First-principles data

Q: What does DFT-PBEsol give for trigonal N2 Nb1 Ru1 [P-3m1] (on the lattice of TaNbN2)?
A: The density of states within about 0.2 eV of the Fermi energy is 0.803 states/eV per atom.

In experiments on Pb (Fm-3m), the Young's modulus is 16 GPa, the longitudinal speed of sound is 2.16 km/s (polycrystal, 295 K) and the transverse speed of sound is 700 m/s (rolled). In experiments on Pb (fcc, Fm-3m), the shear modulus is 5.59 GPa and the Poisson's ratio is 0.44.
Task: estimate the DFT-PBEsol result for hexagonal close-packed Pb.
Answer: density of states within about 0.2 eV of the Fermi energy 0.547 states/eV per atom, VRH shear modulus G 11.12 GPa, E_VRH 30.89 GPa, VRH Poisson's ratio 0.389, longitudinal wave speed cL in a polycrystal 2.309 km/s and polycrystalline shear wave velocity 0.984 km/s